BaB2HfO6 (R-3c, no. 167) by r²SCAN+D3(BJ) => mean electron mass 1.19 m_e
lithium niobate-type TiFeO3 by DFT-PBEsol => net moment 0.00 μB/atom
KNa4Br5 (R-3m) by r²SCAN+SOC => volume 28.1 Å³/atom
CrSnO4 (P213, no. 198) by DFT-PBEsol => mean electron mass 4.68 m_e
Sc2HfAg (P4/mmm, no. 123) by optB88-vdW (remark: doubtful) => density of states within about 0.2 eV of the Fermi level 1.074 states/eV per atom, mean Fermi velocity 2.725 10⁵ m/s
CdZn5SSe5 (Pm, no. 6) by DFT-r2SCAN (remark: without LO-TO splitting) => top optical phonon 298 cm-1
ScLiZnAl (F-43m, no. 216) by BEEF-vdW => computed band gap 0.00 eV
Zr2N2Se (P63/mmc, no. 194), (0001) in-plane biaxial strain of +1% by DFT-HSE06 => lattice constant a 3.674 Å, lattice constant c 13.11 Å, density 6.272 g/cm³, mean distance to the nearest neighbour 2.298 Å, shortest distance from Zr to its first shell of neighbours 2.144 Å, longest distance from Zr to its first shell of neighbours 2.161 Å; vs expt.: unstrained Zr2N2Se (P63/mmc): a = 3.64, c = 13.164 Å
BaCaSn (P4/nmm, no. 129) by HSE12 => computed smallest direct gap 0.867 eV
ZrTi2TaGe2 (P4mm, no. 99) by rSCAN (remark: doubtful: it includes the strain energy of another functional's geometry) => energy of formation -0.64 eV/atom
LaLuScAg3 (I4/mmm) by MACE-MPA-0 (machine-learned potential) => lowest optical phonon at the zone centre (negative if imaginary) 37.25 cm⁻¹
Ga2Al2N3As (Cm, no. 8) by DFT-r2SCAN (remark: without LO-TO splitting) => top optical phonon 664 cm-1
RbNaS (P4/nmm, no. 129), uniaxial strain ε = +0.5% along [001] by DFT-r2SCAN => computed band gap 2.96 eV
IrAsTe (P213, no. 198) by DFT-r2SCAN => volume 19.9 Å³/atom
Sc5FeSe6 (P-31m, no. 162), constrained to the Sc5FeTe6 lattice by DFT-PBEsol => density of states within about 0.4 eV of the Fermi level 0.926 states/eV per atom, spin polarisation near the Fermi level -23.10 %, largest spin moment on one atom 3.036 μB
Cs2RbAsF6 (Fm-3m, no. 225) by DFT (LDA) => energy of formation -2.92 eV/atom
TbZnSn2 (P4/nmm, no. 129) by DFT-r2SCAN => net moment 1.50 μB/atom
Mg2Ge2AsP3 (C2) by MACE-MPA-0 (machine-learned potential) => volume 23.0 Å³/atom
BaTa2O6 (C2/m, no. 12) by DFT-r2SCAN => mean electron mass 1.11 m_e
Ga2Se3 (I41md), +2.4% biaxial strain in the (001) plane by DFT (LDA) => volume 28.0 Å³/atom; vs expt.: unstrained Ga2Se3 (Cc): volume 24.56 Å³/atom (diffraction)
LiBiSSe (R3m, no. 160) by DFT-PBEsol => volume 22.1 Å³/atom
chalcopyrite ZnSiAs2 (I-42d), at 0.5 GPa by DFT-PBEsol (remark: doubtful) => mean electronic relative permittivity 12.92, long-wavelength refractive index (mean over directions) 3.594; vs expt.: ZnSiAs2 (I-42d) at ambient pressure: electronic permittivity 10.308 (in the basal plane); ZnSiAs2 (chalcopyrite, I-42d) at ambient pressure: refractive index 3.19 (at 10600 nm)
Au2AgCoIn2 (P-4m2, no. 115) by PBEsol+SOC (remark: not the ground state) => density of states within about 0.2 eV of the Fermi level 0.707 states/eV per atom, largest spin moment on one atom 1.748 μB, largest orbital moment on one atom, in size 0.142 μB
BaPdGe2 (R-3m) by DFT-HSE06 => computed band gap 0.00 eV
Zn2Si2SbAs3 (C2) by DFT-r2SCAN => density 4.840 g/cm³, mean distance to the nearest neighbour 2.415 Å, lattice constant a 12.50 Å, lattice constant b 5.710 Å, lattice constant c 5.738 Å, β of the conventional cell 116.7 °
Ba3Mg2CdO6 (C2, no. 5) by DFT-PBEsol => bulk modulus 81 GPa
Hg5Se3Te2 (R3m, no. 160) by DFT-PBEsol (remark: doubtful: two programs disagree under PBEsol; metallic, and in good metals electrons carry most of the heat; the lattice part leaves out scattering by electrons, so may be too high) => mean lattice thermal conductivity at 300 K 0.820 W/(m K), lattice thermal conductivity across the c axis at 300 K 0.854 W/(m K), lattice thermal conductivity along the c axis at 300 K 0.752 W/(m K), mean lattice thermal conductivity at 300 K with a single isotope of each element 0.821 W/(m K); vs expt.: HgTe0.4Se0.6 (alloy, zincblende, F-43m): thermal conductivity 0.74 W/(m K) (polycrystal, 293 K, lattice part)
Hf4InB2P (P-6m2, no. 187) by DFT-r2SCAN => volume 17.6 Å³/atom
marcasite-type RuAs2 (Pnnm), +3% uniaxial strain along [001] by DFT-PBEsol => volume 16.9 Å³/atom; vs expt.: unstrained RuAs2 (Pnnm): volume 16.61 Å³/atom (diffraction)
Be2CdZn3Te6 (P3m1, no. 156) by DD-PBE0+SOC => computed band gap 1.82 eV
Co2Al3 (P-3m1) by DFT-r2SCAN => energy of formation -0.36 eV/atom
K2NaLiSSe (Pmm2, no. 25), (100) in-plane biaxial strain of -1% by DFT-PBEsol => volume 24.5 Å³/atom